hybrid DFT (HSE06) run on LiCo2Si (Fm-3m), on the lattice of LiRh2Si finished: density of states within about 0.2 eV of the Fermi level = 0.311 states/eV per atom, spin polarisation near the Fermi level = -26.71 %, largest spin moment on one atom = 1.777 μB
DFT (PBEsol) run on NaRhCl6 (R-3) finished: bulk modulus = 22 GPa
DFT (PBEsol) run on SrIr2O6 (P-31m) finished: magnetic moment = 0.0 μB/atom
DFT (LDA) run on RbTaO3 (R-3), same cell size and shape as KTaO3 finished: computed band gap = 4.3 eV
optB88-vdW run on LiAgZnSiSe4 (I-4) finished: hole mass (harmonic mean over directions) = 0.869 m_e
PET-OMat-S (machine-learned potential) run on CrFeCoPb (F-43m), same cell size and shape as CrFeCoGe (remark: without LO-TO splitting) finished: highest zone-center phonon = 315 cm-1
DFT (r2SCAN) run on ordered AlSb0.5As0.5 (P4/mmm), [110] axis strained uniaxially by +1.2% finished: computed band gap = 0.0 eV
DFT (PBEsol) run on Cs2Ag2ThS4 (C2/m) (remark: doubtful) finished: hole mass (harmonic mean over directions) = 0.935 m_e
hybrid DFT (HSE06) run on Co3Ge (Pm-3m) (remark: without LO-TO splitting) finished: highest zone-center phonon = 277 cm-1
MS-B86bl run on NaInSe2 (I-42d) finished: computed smallest direct gap = 1.951 eV
DFT (PBEsol) run on Ga2AlP2As (Imm2), +1% isotropic strain within the (010) plane finished: energy relative to the unstrained cell = 2.081 meV/atom, mean in-plane stress, positive in tension = 1.673 GPa
DFT (LDA) run on Mg2ScPb (P4/mmm) finished: density of states within about 0.2 eV of the Fermi level = 0.421 states/eV per atom, mean Fermi velocity = 5.944 10⁵ m/s
DFT (r2SCAN) run on Sr2GeO4 (I4/mmm), -1% isotropic strain within the (001) plane (remark: without LO-TO splitting) finished: highest zone-center phonon = 647 cm-1
vdW-DF-C09 run on SO2 (P21), under an applied pressure of 1.5 GPa finished: computed smallest direct gap = 1.841 eV
PET-MAD-S 1.6 (machine-learned potential) run on Ag2CdSnTe3Se (Cm) finished: formation energy = -0.3 eV/atom
r2SCAN+SOC run on LaYRu2Co2B4 (C222), [100] axis strained uniaxially by +0.75% finished: volume = 14 Å³/atom
DFT (PBEsol) run on MgY2 (P4/mmm) finished: volume = 28 Å³/atom
DFT (r2SCAN) run on In2GaP3 (P3m1), -2.25% biaxial strain in the (0001) plane finished: strain normal to the (0001) plane = 1.218 %
DFT (r2SCAN) run on 3R beta-CuCNS (R3m), +2% uniaxial strain along [11-20] finished: lattice constant a = 3.778 Å, lattice constant c = 16.35 Å, density = 2.954 g/cm³, mean distance to the nearest neighbour = 1.469 Å, shortest distance from S to its first shell of neighbours = 1.662 Å, longest distance from S to its first shell of neighbours = 1.662 Å [measured: unstrained CuCNS (3-layer polytype, R3m): a = 3.857, c = 16.449 Å (powder X-ray diffraction); unstrained CuCNS (phase not stated): density 2843 kg/m³ (298 K)]
rVV10 run on ordered SnS1.5Te0.5 (Pmn21) finished: lattice constant a = 3.777 Å, lattice constant b = 6.725 Å, lattice constant c = 12.57 Å, density = 4.796 g/cm³, mean distance to the nearest neighbour = 2.687 Å
DFT (PBEsol) run on CsAgHgSe2 (I-4m2) finished: elastic constant C11 = 60.42 GPa, elastic constant C12 = 12.96 GPa, elastic constant C13 = 18.37 GPa, elastic constant C33 = 35.20 GPa, elastic constant C44 = -1.54 GPa
HISS run on MgCu2GeTe4 (I-42m) finished: computed band gap = 1.3 eV
HSEsol+SOC run on Ta2AuAl (Cmm2), on the lattice of Ta2AuZn finished: computed band gap = 0.0 eV
DFT (PBEsol) run on Na2ThAs2 (P-3m1), +1.2% isotropic strain within the (11-20) plane finished: lowest optical phonon at the zone centre (negative if imaginary) = 103.5 cm⁻¹